Simulation summary

Ti2BP (P6_3/mmc) by r²SCAN -> phonon-limited basal-plane resistivity at room temperature 16.63 uOhm cm, phonon-limited electrical resistivity ρc at room temperature 19.07 uOhm cm, e-ph coupling constant 0.226, electron mean free path at room temperature 11.36 nm
NiPt2Ti (I4/mmm) by r²SCAN -> phonon-limited basal-plane resistivity at room temperature 19.41 uOhm cm, phonon-limited electrical resistivity ρc at room temperature 11.62 uOhm cm, e-ph coupling constant 0.209, electron mean free path at room temperature 9.403 nm
Mo4WNb (P3m1) by r²SCAN -> phonon-limited basal-plane resistivity at room temperature 4.906 uOhm cm, phonon-limited electrical resistivity ρc at room temperature 4.966 uOhm cm, e-ph coupling constant 0.292, electron mean free path at room temperature 16.82 nm
SnNiBaGe2 (I4mm) by r²SCAN -> phonon-limited basal-plane resistivity at room temperature 15.82 uOhm cm, phonon-limited electrical resistivity ρc at room temperature 28.27 uOhm cm, e-ph coupling constant 0.361, electron mean free path at room temperature 9.188 nm
PdRu (P4/nmm) by GGA-PBEsol -> phonon-limited basal-plane resistivity at room temperature 7.272 uOhm cm, phonon-limited electrical resistivity ρc at room temperature 16.41 uOhm cm, e-ph coupling constant 0.468, electron mean free path at room temperature 7.524 nm
hexagonal close-packed Zn, starting from hexagonal close packing by r²SCAN -> phonon-limited basal-plane resistivity at room temperature 5.921 uOhm cm, phonon-limited electrical resistivity ρc at room temperature 6.961 uOhm cm, e-ph coupling constant 0.460, electron mean free path at room temperature 16.39 nm; vs measured: resistivity 5.8 μΩ cm (single crystal, in the basal plane, 273 K), resistivity 6.1 μΩ cm (single crystal, along c), electron–phonon coupling constant 0.38 (hcp)
YNiAl5 (P4/mmm) by r²SCAN -> phonon-limited basal-plane resistivity at room temperature 8.832 uOhm cm, phonon-limited electrical resistivity ρc at room temperature 23.68 uOhm cm, e-ph coupling constant 0.261, electron mean free path at room temperature 14.78 nm
Ti3W4 (R3m) by r²SCAN -> phonon-limited basal-plane resistivity at room temperature 30.80 uOhm cm, phonon-limited electrical resistivity ρc at room temperature 36.57 uOhm cm, e-ph coupling constant 0.447, electron mean free path at room temperature 4.025 nm
GaPd5Y (P4/mmm) by r²SCAN -> phonon-limited basal-plane resistivity at room temperature 8.883 uOhm cm, phonon-limited electrical resistivity ρc at room temperature 9.970 uOhm cm, e-ph coupling constant 0.142, electron mean free path at room temperature 20.59 nm
InZnSr4 (P4/mmm) by r²SCAN -> phonon-limited basal-plane resistivity at room temperature 45.84 uOhm cm, phonon-limited electrical resistivity ρc at room temperature 40.70 uOhm cm, e-ph coupling constant 0.358, electron mean free path at room temperature 5.889 nm
Al4Ru5Ti (P4/mmm) by r²SCAN -> phonon-limited basal-plane resistivity at room temperature 10.11 uOhm cm, phonon-limited electrical resistivity ρc at room temperature 23.86 uOhm cm, e-ph coupling constant 0.364, electron mean free path at room temperature 7.650 nm
CdAg5Sr (I-4m2), same cell size and shape as SrAg5In by r²SCAN -> phonon-limited basal-plane resistivity at room temperature 11.06 uOhm cm, phonon-limited electrical resistivity ρc at room temperature 14.63 uOhm cm, e-ph coupling constant 0.307, electron mean free path at room temperature 14.24 nm
ZrSi2 (P6422), on the lattice of TaSi2 by GGA-PBEsol -> phonon-limited basal-plane resistivity at room temperature 19.43 uOhm cm, phonon-limited electrical resistivity ρc at room temperature 31.85 uOhm cm, e-ph coupling constant 0.527, electron mean free path at room temperature 6.344 nm; vs measured: unstrained ZrSi2 (phase not stated): resistivity 35 μΩ cm (single crystal, high-purity bulk)
HfNb2Pt (P42/mmc), on the lattice of TiNb2Pt by r²SCAN -> phonon-limited basal-plane resistivity at room temperature 43.36 uOhm cm, phonon-limited electrical resistivity ρc at room temperature 20.30 uOhm cm, e-ph coupling constant 0.339, electron mean free path at room temperature 5.858 nm
Cu3Mg2Ge (R-3m) by r²SCAN -> phonon-limited basal-plane resistivity at room temperature 8.563 uOhm cm, phonon-limited electrical resistivity ρc at room temperature 7.680 uOhm cm, e-ph coupling constant 0.273, electron mean free path at room temperature 16.29 nm
Al3IrMg2 (R-3m) by r²SCAN -> phonon-limited basal-plane resistivity at room temperature 22.78 uOhm cm, phonon-limited electrical resistivity ρc at room temperature 17.78 uOhm cm, e-ph coupling constant 0.443, electron mean free path at room temperature 9.304 nm
V4B2SnGe (P-6m2) by r²SCAN -> phonon-limited basal-plane resistivity at room temperature 27.97 uOhm cm, phonon-limited electrical resistivity ρc at room temperature 42.55 uOhm cm, e-ph coupling constant 0.333, electron mean free path at room temperature 5.065 nm
Nb3TiC2Sn2 (P3m1) by r²SCAN -> phonon-limited basal-plane resistivity at room temperature 15.72 uOhm cm, phonon-limited electrical resistivity ρc at room temperature 73.77 uOhm cm, e-ph coupling constant 0.443, electron mean free path at room temperature 6.474 nm
Zr3ZnN4 (I4/mmm), same cell size and shape as MgZr3N4 by r²SCAN -> phonon-limited basal-plane resistivity at room temperature 25.56 uOhm cm, phonon-limited electrical resistivity ρc at room temperature 66.97 uOhm cm, e-ph coupling constant 0.812, electron mean free path at room temperature 4.163 nm
Ta2V (P-3m1), same cell size and shape as VMo2 by GGA-PBEsol -> phonon-limited basal-plane resistivity at room temperature 18.14 uOhm cm, phonon-limited electrical resistivity ρc at room temperature 15.65 uOhm cm, e-ph coupling constant 0.936, electron mean free path at room temperature 2.943 nm
AlTiB4 (P6/mmm), superlattice with 1/1 periodicity by r²SCAN -> phonon-limited basal-plane resistivity at room temperature 11.98 uOhm cm, phonon-limited electrical resistivity ρc at room temperature 10.62 uOhm cm, e-ph coupling constant 0.365, electron mean free path at room temperature 10.80 nm
Rh2InSi (P4/mmm) by r²SCAN -> phonon-limited basal-plane resistivity at room temperature 14.67 uOhm cm, phonon-limited electrical resistivity ρc at room temperature 9.454 uOhm cm, e-ph coupling constant 0.300, electron mean free path at room temperature 14.39 nm
Al5Rh4Ir (P4/m) by r²SCAN -> phonon-limited basal-plane resistivity at room temperature 5.312 uOhm cm, phonon-limited electrical resistivity ρc at room temperature 5.437 uOhm cm, e-ph coupling constant 0.118, electron mean free path at room temperature 55.53 nm
GaTiAs (P4/nmm) by r²SCAN -> phonon-limited basal-plane resistivity at room temperature 38.51 uOhm cm, phonon-limited electrical resistivity ρc at room temperature 64.33 uOhm cm, e-ph coupling constant 1.177, electron mean free path at room temperature 2.684 nm
AlIrO4 (I4_1md) by GGA-PBEsol (remark: doubtful) -> phonon-limited basal-plane resistivity at room temperature 24.60 uOhm cm, phonon-limited electrical resistivity ρc at room temperature 55.03 uOhm cm, e-ph coupling constant 0.118, electron mean free path at room temperature 12.24 nm
Ta2C (P-31m) by GGA-PBEsol -> phonon-limited basal-plane resistivity at room temperature 33.41 uOhm cm, phonon-limited electrical resistivity ρc at room temperature 23.02 uOhm cm, e-ph coupling constant 0.308, electron mean free path at room temperature 6.824 nm; vs measured: Ta2C (hexagonal L'3 type, P63/mmc): resistivity 80 μΩ cm
V2CSn (P6_3/mmc), same cell size and shape as V2CGe by r²SCAN -> phonon-limited basal-plane resistivity at room temperature 21.02 uOhm cm, phonon-limited electrical resistivity ρc at room temperature 36.39 uOhm cm, e-ph coupling constant 0.521, electron mean free path at room temperature 5.181 nm
SbCu (P6_3/mmc) by r²SCAN -> phonon-limited basal-plane resistivity at room temperature 13.63 uOhm cm, phonon-limited electrical resistivity ρc at room temperature 12.97 uOhm cm, e-ph coupling constant 0.678, electron mean free path at room temperature 6.967 nm
AlCuZr (P6_3/mmc), same cell size and shape as TiCuAl by r²SCAN (remark: doubtful) -> phonon-limited basal-plane resistivity at room temperature 115.3 uOhm cm, phonon-limited electrical resistivity ρc at room temperature 16.80 uOhm cm, e-ph coupling constant 0.916, electron mean free path at room temperature 2.304 nm
In2Au (P4/mmm), same cell size and shape as PdIn2 by GGA-PBEsol -> phonon-limited basal-plane resistivity at room temperature 10.11 uOhm cm, phonon-limited electrical resistivity ρc at room temperature 12.60 uOhm cm, e-ph coupling constant 0.392, electron mean free path at room temperature 12.82 nm; vs measured: unstrained In2Au (Fm-3m): resistivity 8 μΩ cm (295 K, quoted from Jan et al.), resistivity 6.3 μΩ cm (273 K)
Pd3Zr (I4/mmm), same cell size and shape as TaPd3 by r²SCAN -> phonon-limited basal-plane resistivity at room temperature 8.066 uOhm cm, phonon-limited electrical resistivity ρc at room temperature 7.976 uOhm cm, e-ph coupling constant 0.138, electron mean free path at room temperature 21.88 nm
MoNbSi (P-62m) by r²SCAN -> phonon-limited basal-plane resistivity at room temperature 88.66 uOhm cm, phonon-limited electrical resistivity ρc at room temperature 40.84 uOhm cm, e-ph coupling constant 0.316, electron mean free path at room temperature 5.226 nm